First-principles data

formula, symmetry, case, expt., theory, remark, volume [Å³ per atom]
rock-salt RbF, Fm-3m, -, volume = 22.43 Å³/atom (diffraction), PET-MAD-S 1.6 (machine-learned potential), -, 22.2
TiGeSi₂N₄O₂, "P1, triclinic", -, -, MACE-MPA-0 (machine-learned potential), -, 13.7
In₂GaAs₃, "P6₃mc, hexagonal", under biaxial strain of -0.5% in the (0001) plane, -, PBE, -, 27.5
Bi₂Mn₂O₃Se₂, "I4/mmm, tetragonal", "ε_[100] = +1%, uniaxial", -, PET-OMat-S (machine-learned potential), not the ground state, 18.0
TaSnS₂Te₂, "Imm2, orthorhombic", -, -, SevenNet-l3i5 (machine-learned potential), doubtful: it relaxed to a cell whose proportions differ from the given one's by over 8%, 33.8
Ga₃AlN₂P₂, "Cmm2, orthorhombic", -, -, PBEsol, -, 15.2
Li₁₃Sn₅, "P-3m1, trigonal", -, volume = 18.20 Å³/atom (diffraction), r2SCAN, -, 18.0
WCoCu, P3112, -, -, PBEsol, -, 12.4
CdMgSSe, P3m1, +1.5% uniaxial strain along [1-100], -, CHGNet 0.3.0 (machine-learned potential), -, 26.7
CdZnO₂, "P-4m2, tetragonal", -, -, LDA, -, 13.5
HfW₂TiO₈, "Pmmm, orthorhombic", under biaxial strain of -1.6% in the (010) plane, -, PBE, -, 11.4
CuWO₄, "P-1, triclinic", -, volume = 11.02 Å³/atom (diffraction), PBE, -, 11.9
8H-ZnS, -, under biaxial strain of -1% in the (0001) plane, "unstrained ZnS (8-layer polytype, P63mc): volume = 19.71 Å³/atom (diffraction)", Stillinger-Weber (force field), -, 19.6
TiMn₂, "P6₃/mmc, hexagonal", -, volume = 13.27 Å³/atom (diffraction), PBE, -, 12.7
Rb₄MgMn₃F₁₂, "Im-3m, cubic", -, -, PBE+U, -, 15.5
C36 NbCo₂, -, under 5 GPa, NbCo2 (Fd-3m) at ambient pressure: volume = 12.95 Å³/atom (diffraction), PET-OMat-S (machine-learned potential), -, 12.4
3C-SiC, F-43m, -, volume = 10.35 Å³/atom (diffraction), LAK, -, 10.4
Pb₄GeSn₃, "P2, monoclinic", -, -, r2SCAN, -, 36.8
BiIn3O6, R3, +2% biaxial strain in the (11-20) plane, -, MACE-MPA-0 (machine-learned potential), -, 14.4
ZrHfMo₄N₆, "P-3m1, trigonal", "ε_[0001] = -1%, uniaxial", -, PBEsol, -, 10.4
AlB3N4, Imm2, -, -, GFN1-xTB (tight binding), doubtful: it relaxed to a cell whose proportions differ from the given one's by over 8%, 11.5
TiZrS₄, "P-3m1, trigonal", -, -, PBE+D3(BJ), -, 19.9
HfV₃Si₈, "Amm2, orthorhombic", "ε_[001] = -0.75%, uniaxial", -, PBEsol, -, 13.5
PbSnBr₆, "P312, trigonal", -, -, vdW-DF-C09, -, 34.0